1. stannite Cu2HgSiTe4 (space group I-42m), at 3 GPa: PBEsol volume 26.1 A^3/atom
2. CrWN2 (space group Pmm2, #25), biaxially strained by -1.6% in the (001) plane: PBEsol volume 8.8 A^3/atom
3. Hf2Zr3Se4Te6 (space group Cm, #8), [100] axis strained uniaxially by -1.5%: r2SCAN+D3(BJ) volume 28.6 A^3/atom
4. Cs2Li2NiPdSe4 (space group Pmm2, #25): r²SCAN volume 29.8 A^3/atom
5. AgNi3Sn3 (space group Cm): r²SCAN volume 17.3 A^3/atom
6. C6H11Cl3O2 (space group P21/c), at 4 GPa: HSE06+D3 volume 8.5 A^3/atom [measured: C6H11Cl3O2 (P21/c) at ambient pressure: volume = 10.42 Å³/atom (223 K, diffraction)]
7. MnCoPd2Ni2 (space group P2/m, #10), [010] axis strained uniaxially by +0.75%: PET-OMat-S (machine-learned potential) volume 12.9 A^3/atom
8. scheelite-type CaMoO4 (space group I41/a), +1% biaxial strain in the (001) plane: LDA volume 12.4 A^3/atom [measured: unstrained CaMoO4 (I41/a): volume = 12.99 Å³/atom (298 K, diffraction)]
9. Ba3Nb2TiO9 (space group P-3m1, #164), pressurized to 10 GPa: PET-OMAD-S (machine-learned potential) volume 12.6 A^3/atom
10. C8H2Cl4O4 (space group C2/m, #12), pressurized to 1.5 GPa: PET-OMat-S+D3(BJ) (machine-learned potential) volume 13.0 A^3/atom
11. SbIn3S6 (space group P21/m, #11): SevenNet-l3i5+D3(BJ) (machine-learned potential) volume 22.9 A^3/atom
12. AgCu (space group R-3m, #166), [0001] axis strained uniaxially by -0.75%: SCAN+rVV10 volume 14.2 A^3/atom
13. CaAu5Si2 (space group Immm, #71): PBEsol volume 18.6 A^3/atom
14. SrLaVO4 (space group I4mm, #107): PBEsol volume 13.1 A^3/atom
15. Pt3In (space group I4/mmm), +0.8% uniaxial strain along [110]: SevenNet-0 (machine-learned potential) (remark: doubtful: it relaxed to a cell whose proportions differ from the given one's by over 8%) volume 16.8 A^3/atom [measured: unstrained Pt3In (Pm-3m): volume = 15.86 Å³/atom (diffraction)]
16. MgSc2Ge2 (space group P4/mbm, #127): optPBE-vdW volume 19.6 A^3/atom
17. ZnMnSi (space group P4/nmm, #129): SevenNet-0 (machine-learned potential) (remark: not the ground state) volume 13.8 A^3/atom
18. 1T-tantalum disulfide, [11-20] axis strained uniaxially by -2.25%: r2SCAN+D3(BJ) volume 19.1 A^3/atom [measured: unstrained TaS2 (Fmm2): volume = 35.06 Å³/atom (diffraction)]
19. CaCrO2 (space group P4/mmm, #123): PBEsol (remark: not the ground state) volume 11.6 A^3/atom
20. HfPbO4 (space group Cmmm): HSE06 volume 13.1 A^3/atom
21. TiRh2Al5 (space group Cm, #8): PBEsol volume 14.7 A^3/atom
22. UPtIn (space group P-62m): PET-OMat-S (machine-learned potential) (remark: doubtful: it relaxed to a cell whose proportions differ from the given one's by over 8%) volume 22.0 A^3/atom
23. Pb4GeSe2Te3 (space group I4mm, #107): PET-OMat-S (machine-learned potential) volume 32.3 A^3/atom
24. Si6CSn4Ge (space group P1), -0.5% biaxial strain in the (010) plane: PET-MAD-S 1.6 (machine-learned potential) volume 22.3 A^3/atom
25. TaTi3C2Si2 (space group Pmm2, #25), pressurized to 6 GPa: r²SCAN volume 13.4 A^3/atom
26. Cd3Zn4SSe6 (space group Cm, #8), [010] axis strained uniaxially by +0.75%: HSE06 volume 25.0 A^3/atom
27. CHN5O3 (space group Cc, #9): r2SCAN+rVV10 volume 10.6 A^3/atom [measured: volume = 11.22 Å³/atom (173 K, diffraction)]
28. Ti4CoNi3 (space group P-1, #2), P-1 ordered phase, 50% dissimilar pairs: r²SCAN volume 13.3 A^3/atom
29. CBr2Se4 (space group Pna21, #33), [010] axis strained uniaxially by +0.75%: HSE06+D3 volume 29.0 A^3/atom [measured: unstrained CBr2Se4 (Pna21): volume = 26.82 Å³/atom (diffraction)]
30. Y3GaO6 (space group Cmc21, #36), [100] axis strained uniaxially by +0.8%: r²SCAN volume 13.3 A^3/atom
31. AsF4 (space group P1): rev-vdW-DF2 volume 14.1 A^3/atom
32. RuIrCo (space group P3m1): PBEsol volume 12.7 A^3/atom